DFT results

* W8NbMo (P-1), -4.5% biaxial strain in the (001) plane, other dimensions held: GGA-PBEsol lowest ω_opt(Γ) (< 0 if imaginary) 149.6 cm^-1
* WTa2VC3 (R3m): HSE06 mean atomic volume 11.2 A^3/atom
* HfTiZnIn (P4mm), +1.2% biaxial strain in the (001) plane: GGA-PBEsol electronic density of states near the Fermi level (within about 0.2 eV) 1.000 states/eV per atom, average Fermi velocity 2.425 10⁵ m/s, E(ε) − E(0) 2.462 meV atom⁻¹, average in-plane stress (tensile positive) 1.440 GPa
* Ge3Si7 (R3m), +0.75% biaxial strain in the (0001) plane: r²SCAN lowest ω_opt(Γ) (< 0 if imaginary) 66.07 cm^-1
* SrPdAg4 (P-6m2), -2% biaxial strain in the (10-10) plane: GGA-PBEsol mean atomic volume 19.7 A^3/atom
* BaSrPt (I4mm), on the lattice of BaSrCu: HSE06 computed E_gap 0.00 eV
* L12 TiNi3 (Pm-3m): HSE06 ΔH_f -0.41 eV atom⁻¹; vs measured: TiNi3 (hexagonal, P63/mmc): formation enthalpy -139.3 kJ/mol (298 K)
* TaZr3C2N2 (Cmmm): AM05 electronic density of states near the Fermi level (within about 0.2 eV) 0.291 states/eV per atom
* NaRbSeO4 (I-4): SevenNet-0 (machine-learned potential) Voigt–Reuss–Hill shear modulus 6.32 GPa, Young's modulus (Voigt–Reuss–Hill average) 17.31 GPa, elastic stiffness constant C11 36.12 GPa, elastic stiffness constant C12 16.70 GPa, elastic stiffness constant C13 17.66 GPa, elastic stiffness constant C33 25.05 GPa
* HfS2 (R-3m), at 0.5 GPa: LDA mean atomic volume 21.1 A^3/atom
* CdZn4Te5 (P3m1): r²SCAN lattice parameter a 4.368 angstrom, lattice constant c 36.14 angstrom, D_calc 5.626 g/cm³, mean nearest-neighbour distance 2.666 angstrom
* Ti3TaZn2 (P-3m1): PET-MAD-S 1.6 (machine-learned potential) (remark: without LO-TO splitting) highest Γ-point phonon frequency 260 cm^-1
* β-Y2Si2O7: r²SCAN Voigt–Reuss–Hill shear modulus 62.61 GPa, Young's modulus (Voigt–Reuss–Hill average) 164.7 GPa, VRH Poisson's ratio 0.315, longitudinal sound speed in the polycrystalline material 7.616 km s⁻¹, shear sound speed (polycrystalline) 3.954 km s⁻¹, Debye characteristic temperature from elastic data 559.7 K; vs measured: shear modulus 65 GPa, Young's modulus 170 GPa, Poisson's ratio 0.32
* TiPtAl (P63/mmc): LDA (remark: doubtful: it includes the strain energy of another functional's geometry) ΔH_f -0.92 eV atom⁻¹
* 2H-YCuO2 (P63/mmc), -0.8% uniaxial strain along [0001]: PBEsol+U E(ε) − E(0) 0.718 meV atom⁻¹, uniaxial stress (tension positive) -1.746 GPa
* Na2LiTlCl6 (Fm-3m): GGA-PBEsol lowest ω_opt(Γ) (< 0 if imaginary) -89.03 cm^-1, average ε_∞ 3.279, static refractive index n(0) averaged over directions 1.811, birefringence n_∥ − n_⊥ relative to the optic axis 0.000
* TaNbCo6Al4 (I4/mmm), -2.25% biaxial strain in the (001) plane: r2SCAN+rVV10 mean atomic volume 11.7 A^3/atom
* Ta2Pd (I4/mcm): PET-MAD-S 1.6 (machine-learned potential) lowest ω_opt(Γ) (< 0 if imaginary) 61.74 cm^-1
* MgZrIrCo (F-43m): WC lowest ω_opt(Γ) (< 0 if imaginary) 166.9 cm^-1
* CuPt4Al5 (P4/m): r²SCAN mean atomic volume 14.1 A^3/atom
* Rh2Sn3Pb (Fmm2): r2SCAN-L mean atomic volume 20.7 A^3/atom
* Ag2RbPS4 (I-42m): GGA-PBEsol Debye characteristic temperature from elastic data 217.7 K
* VAu5 (P2/m), -0.75% biaxial strain in the (001) plane: GGA-PBEsol electronic density of states near the Fermi level (within about 0.4 eV) 0.692 states/eV per atom, maximum zone-centre vibrational frequency of the computational cell 195.2 cm^-1, largest single-site spin moment (m_max) 2.334 Bohr magnetons, E(ε) − E(0) 0.711 meV atom⁻¹, average in-plane stress (tensile positive) -0.951 GPa
* SrSn5 (P6/mmm): LDA (remark: doubtful) electronic density of states near the Fermi level (within about 0.2 eV) 0.436 states/eV per atom